Simulation summary

DFT-PBEsol gives ZrO2 in P42/nmc (at 5 GPa) a length of lattice vector a of 3.553 Å, a c of 5.105 Å, a crystal density of 6.351 g/cc, a nearest-neighbor distance averaged over all atoms of 2.067 Å, a minimum first-shell distance around Zr of 2.067 Å and a longest Zr–neighbour distance in the first coordination sphere of 2.067 Å. Measurements on ZrO2 (tetragonal, P42/nmc) at ambient pressure find a = 5.11 Å (face-centred fluorite-type cell) and a density of 6.1 g/cm³ (high-temperature form). DFT-PBE predicts that In3TlNi6 in P6_3/mmc has a length of lattice vector a of 5.282 Å and a c of 13.03 Å. DFT-PBEsol gives Ti3Sr2BaO9 in P4/mmm a length of lattice vector a of 3.926 Å, a c of 11.78 Å, a crystal density of 5.490 g/cc and a nearest-neighbor distance averaged over all atoms of 2.115 Å. PBE+U predicts that CoLaSr3O6 in R-3c has a length of lattice vector a of 9.815 Å and a c of 11.65 Å. DFT-PBEsol predicts that Au5As in R32 has a length of lattice vector a of 5.072 Å, a c of 14.13 Å, a crystal density of 16.77 g/cc and a nearest-neighbor distance averaged over all atoms of 2.894 Å. DFT-PBEsol gives Sn6C5 in C2/m a length of lattice vector a of 5.909 Å, a unit-cell parameter b of 10.07 Å, a c of 5.913 Å, a crystal density of 7.790 g/cc, a nearest-neighbor distance averaged over all atoms of 2.345 Å and a β (conventional cell) of 110.6 degrees. DFT-PBE predicts that Al3GaPSbAs2 in Amm2 ((001) in-plane biaxial strain of +2.4%) has a length of lattice vector a of 4.197 Å, a unit-cell parameter b of 8.409 Å, a c of 11.31 Å, a crystal density of 3.770 g/cc, a nearest-neighbor distance averaged over all atoms of 2.485 Å and a minimum first-shell distance around Al of 2.438 Å. DFT-PBEsol predicts that Y2AlAs3 in P-6m2 has a length of lattice vector a of 3.924 Å, a c of 10.10 Å, a crystal density of 5.294 g/cc and a nearest-neighbor distance averaged over all atoms of 2.799 Å. DFT-PBEsol gives niobium(IV) oxide in C2/m a length of lattice vector a of 13.13 Å, a unit-cell parameter b of 3.866 Å, a c of 6.748 Å, a crystal density of 5.199 g/cc, a nearest-neighbor distance averaged over all atoms of 1.926 Å and a β (conventional cell) of 111.2 degrees. In experiments on NbO2 (I41/a), the density is 5.9 g/cm³ (single crystal, 293 K). DFT-r2SCAN predicts that Zr2BaSrO6 in Amm2 has a length of lattice vector a of 8.350 Å, a unit-cell parameter b of 5.905 Å, a c of 5.910 Å, a crystal density of 5.737 g/cc and a nearest-neighbor distance averaged over all atoms of 2.234 Å. DFT (LDA) predicts that TaSiC2 in P3m1 (-3% uniaxial deformation along [11-20]) has a length of lattice vector a of 3.175 Å, a c of 16.50 Å, a crystal density of 8.216 g/cc, a nearest-neighbor distance averaged over all atoms of 1.938 Å, a minimum first-shell distance around Ta of 2.018 Å and a longest Ta–neighbour distance in the first coordination sphere of 2.141 Å. r²SCAN+D3(BJ) predicts that W3TaS8 in Pmm2 ((010) in-plane biaxial strain of -1%) has a length of lattice vector a of 3.178 Å, a unit-cell parameter b of 12.30 Å, a c of 5.510 Å, a crystal density of 7.623 g/cc, a nearest-neighbor distance averaged over all atoms of 2.407 Å and a minimum first-shell distance around W of 2.402 Å. DFT-PBEsol gives ordered In0.75Al0.25Sb in Pmm2 ((100) in-plane biaxial strain of -1.5%) a length of lattice vector a of 4.586 Å, a unit-cell parameter b of 8.933 Å, a c of 6.290 Å, a crystal density of 5.532 g/cc, a nearest-neighbor distance averaged over all atoms of 2.716 Å and a minimum first-shell distance around In of 2.775 Å. PBE+U predicts that Co2NbWO8 in C2/m has a length of lattice vector a of 9.644 Å, a unit-cell parameter b of 9.051 Å, a c of 7.836 Å and a β (conventional cell) of 114.3 degrees. DFT-PBE gives barium indium niobate in P4/mmm (at 6 GPa) a length of lattice vector a of 4.129 Å, a c of 8.388 Å, a crystal density of 6.714 g/cc and a nearest-neighbor distance averaged over all atoms of 2.179 Å. PBE+D3(BJ) predicts that ordered ZrI1.5Br1.5 in Pm (at 0.5 GPa) has a length of lattice vector a of 6.732 Å, a unit-cell parameter b of 6.285 Å, a c of 6.962 Å, a crystal density of 5.123 g/cc, a nearest-neighbor distance averaged over all atoms of 2.768 Å and a minimum first-shell distance around I of 2.885 Å. DFT-PBE gives PtTi3 in Pm-3n a length of lattice vector a of 5.042 Å, a crystal density of 8.777 g/cc and a nearest-neighbor distance averaged over all atoms of 2.595 Å. Measurements on PtTi3 (Pm-3n) find a = 5.033 Å (A15). DFT-PBEsol predicts that NiPtSi in I-4m2 has a length of lattice vector a of 3.904 Å, a c of 5.436 Å, a crystal density of 11.30 g/cc and a nearest-neighbor distance averaged over all atoms of 2.379 Å. DFT-r2SCAN gives MoW5N6 in Imm2 ((001) in-plane biaxial strain of +4.5%) a length of lattice vector a of 2.983 Å, a unit-cell parameter b of 18.20 Å, a c of 4.891 Å, a crystal density of 13.75 g/cc, a nearest-neighbor distance averaged over all atoms of 2.157 Å and a minimum first-shell distance around Mo of 2.329 Å. DFT-PBE predicts that Mo2TaSc in P2/m ((001) in-plane biaxial strain of -1%) has a length of lattice vector a of 2.809 Å, a unit-cell parameter b of 4.435 Å, a c of 5.622 Å, a crystal density of 10.01 g/cc, a nearest-neighbor distance averaged over all atoms of 2.754 Å and a minimum first-shell distance around Ta of 2.739 Å. DFT-PBEsol gives CPb3 in Pm (-2.4% uniaxial deformation along [100]) a length of lattice vector a of 7.769 Å, a unit-cell parameter b of 3.557 Å, a c of 12.27 Å, a crystal density of 9.323 g/cc, a nearest-neighbor distance averaged over all atoms of 2.485 Å and a minimum first-shell distance around C of 1.286 Å. DFT-PBE predicts that NbW in Pm-3m has a length of lattice vector a of 3.239 Å, a crystal density of 13.52 g/cc and a nearest-neighbor distance averaged over all atoms of 2.805 Å. DFT-PBEsol predicts that Pb2AsTaO6 in Amm2 (-2% uniaxial deformation along [001]) has a length of lattice vector a of 8.181 Å, a unit-cell parameter b of 5.786 Å, a c of 6.070 Å, a crystal density of 8.856 g/cc, a nearest-neighbor distance averaged over all atoms of 1.962 Å and a minimum first-shell distance around As of 1.795 Å. DFT-PBE predicts that alpha-MnTe in P63/mmc has a length of lattice vector a of 4.087 Å, a c of 6.406 Å, a crystal density of 6.543 g/cc, a nearest-neighbor distance averaged over all atoms of 2.852 Å, a minimum first-shell distance around Mn of 2.852 Å and a longest Mn–neighbour distance in the first coordination sphere of 3.203 Å. When it is measured, a = 4.116, c = 6.661 Å (polycrystal, 4 K, neutron powder diffraction) and the density is 6 g/cm³ (hexagonal, 298 K). DFT-PBEsol predicts that a 2D form of ordered GeS0.5Se0.5 has a length of lattice vector a of 3.849 Å, a unit-cell parameter b of 4.044 Å, a nearest-neighbor distance averaged over all atoms of 2.443 Å and a separation of the outermost nuclei along the surface normal of 2.492 Å. DFT-PBEsol predicts that CdNi3O4 in Pm-3m (+1% uniaxial strain along [111]) has a length of lattice vector a of 4.298 Å, a crystal density of 7.374 g/cc, a nearest-neighbor distance averaged over all atoms of 2.149 Å, a minimum first-shell distance around Ni of 2.149 Å, a longest Ni–neighbour distance in the first coordination sphere of 2.149 Å and a mean lateral strain ε_lat of -0.427 %. PBE+U predicts that VBaO3 in P1 has a length of lattice vector a of 5.750 Å, a unit-cell parameter b of 5.758 Å and a c of 11.80 Å. DFT-r2SCAN predicts that purple plague (gold dialuminide) in Fm-3m (+1% uniaxial deformation along [111]) has a length of lattice vector a of 6.019 Å, a crystal density of 7.646 g/cc, a nearest-neighbor distance averaged over all atoms of 2.603 Å, a minimum first-shell distance around Al of 2.603 Å, a longest Al–neighbour distance in the first coordination sphere of 2.615 Å and a mean lateral strain ε_lat of -0.290 %. In experiments on unstrained AuAl2 (C1, Fm-3m), the density is 7.5 g/cm³. In experiments on unstrained AuAl2 (face-centred cubic, Fm-3m), a = 6 Å. DFT-PBE gives Ni2PdPtSi4 in Pm a length of lattice vector a of 5.411 Å, a unit-cell parameter b of 3.473 Å, a c of 5.874 Å, a crystal density of 7.991 g/cc, a nearest-neighbor distance averaged over all atoms of 2.362 Å and a β (conventional cell) of 90.04 degrees. DFT-PBEsol predicts that InGa2As2Sb in P3m1 (+3% biaxial strain in the (0001) plane) has a length of lattice vector a of 4.344 Å, a c of 10.18 Å, a crystal density of 5.251 g/cc, a nearest-neighbor distance averaged over all atoms of 2.571 Å, a minimum first-shell distance around As of 2.464 Å and a longest As–neighbour distance in the first coordination sphere of 2.651 Å. DFT-PBE predicts that 14H-carborundum ((0001) in-plane biaxial strain of +2%) has a length of lattice vector a of 3.162 Å, a c of 35.35 Å, a crystal density of 3.046 g/cc, a nearest-neighbor distance averaged over all atoms of 1.906 Å, a minimum first-shell distance around C of 1.904 Å and a longest C–neighbour distance in the first coordination sphere of 1.929 Å. Measurements on unstrained SiC (P3m1) find a = 3.08, c = 35.277 Å (diffraction). Measurements on unstrained SiC (α (mainly 6H), P63mc) find a density of 3216 kg/m³ (ceramic, hot-pressed, Al-based sintering aid). DFT-PBEsol gives Pt3AlAgO8 in R3m ((0001) in-plane biaxial strain of -1%) a length of lattice vector a of 6.045 Å, a c of 14.31 Å, a crystal density of 9.330 g/cc, a nearest-neighbor distance averaged over all atoms of 1.993 Å, a minimum first-shell distance around Al of 1.939 Å and a longest Al–neighbour distance in the first coordination sphere of 2.159 Å.